Simulation summary

Crystal & Symmetry & System & Functional & Remark & Result & experiment \\
\hline
Ni$_6$V$_2$O$_9$ & #2 & (113) surface plane & DFT (r2SCAN) & - & ionization potential 3.75 eV & - \\
AgGa$_5$S$_8$ & #111 & - & hybrid DFT (HSE06) & - & calculated least direct gap 2.60 eV; calculated band gap with spin-orbit coupling 2.34 eV & - \\
magnetoplumbite-type SrAl$_{12}$O$_{19}$ & - & - & DFT (r2SCAN) & - & density 4.03 g/cm³; energy above competing phases -5 meV/atom; cohesive energy 6.41 eV/atom & - \\
Na2Y2Hg3 & P4/mmm & - & r2SCAN+rVV10 & - & elongation of the equilibrium shape 1; flatness of the equilibrium shape 3.03; share of the equilibrium shape on its main form of face 59 %; mean surface energy of the equilibrium shape 0.50 J/m²; formation energy of a 5 nm particle -0.273 eV per atom; sphericity of the equilibrium shape 0.74 & - \\
IrSbO3 & R-3 & - & hybrid DFT (HSE06) & - & calculated band gap 2.01 eV & - \\
Y$_2$ON & #166 & - & DFT (r2SCAN) & - & shear modulus 111 GPa; Young's modulus 272 GPa & - \\
Ba$_4$La$_6$Si$_6$O$_{25}$ & #6 & - & DFT (r2SCAN) & - & volume 15.4 Å³/atom & - \\
Nb$_2$S$_3$ & #162 & - & DFT (r2SCAN) & - & shear modulus 35 GPa; Young's modulus 87 GPa & - \\
CaB$_3$N$_4$H & #14 & - & DFT (r2SCAN) & - & shear modulus 41 GPa; Young's modulus 105 GPa & - \\
ZnMn3Al8O16 & P-4m2 & (103) surface & r2SCAN+U & may be polar & surface energy 1.82 J/m2 & - \\
Ti$_3$Au$_2$B$_4$ & #164 & (0001) surface plane & DFT (r2SCAN) & on (0001), next to Au & barrier to splitting gaseous H2O in r2SCAN 1.50 eV; barrier to splitting adsorbed H2O in r2SCAN 1.76 eV; transition-state energy for splitting H2O in r2SCAN 1.50 eV & - \\
orthorhombic LaScO$_3$ & - & - & r2SCAN+rVV10 & - & volume 13.2 Å³/atom & volume = 13.31 Å³/atom (diffraction) \\
CuNbF$_8$ & #12 & - & r2SCAN+rVV10 & - & formation energy -2.67 eV/atom & - \\
HfSi$_5$N$_8$ & #12 & - & DFT (r2SCAN) & - & magnetic moment 0.00 μB/atom & - \\
Sr7NiSn8O24 & P4mm & - & r2SCANh & - & magnetic moment 0.00 μB/atom & - \\
NaTbS$_2$ & #166 & - & hybrid DFT (HSE06) & 4f levels left out & calculated least direct gap 4.03 eV & - \\
KLa$_7$Pt$_2$Rh$_2$Te$_6$ & #164 & - & r2SCAN+D4 & - & formation energy -1.51 eV/atom & - \\
MgTa$_2$O$_6$ & #162 & - & DD-RSH-CAM with spin-orbit coupling & - & calculated band gap 6.42 eV & MgTa2O6 (P42/mnm): optical gap = 4.28 eV (at an unstated temperature, from the absorption edge in transmission, on a single crystal) \\
TlCa$_3$InTe$_4$ & #156 & - & DFT (r2SCAN) & - & formation energy -1.37 eV/atom & - \\
Si$_6$C$_6$H$_7$ & #9 & - & DD-r2SCANH & - & calculated band gap 4.55 eV & - \\
BeSe & #160 & Br$_{\mathrm{Se}}$ & the study of a defect in HSE06 (with r2SCAN's lattice and size correction) & - & Br's donor level below the conduction-band bottom, by HSE06 0.61 eV; defect's acceptor level by HSE06, above the valence-band top 3.19 eV; defect's deepest level by HSE06, from the nearer band edge 0.61 eV & - \\
LiSr$_2$IrO$_6$ & #87 & - & hybrid DFT (HSE06) & - & calculated least direct gap 0.61 eV; density 6.42 g/cm³; energy above competing phases 34 meV/atom & - \\
Be$_2$GaSi$_2$N$_5$ & #4 & - & DFT (r2SCAN) & - & formation energy -1.21 eV/atom & - \\
Ta$_2$Mo$_2$O$_{11}$ & #166 & (0001) surface plane & the study of adsorption in HSE06 (starting from r2SCAN's structures) & - & adsorption energy of OH by HSE06 2.79 eV & - \\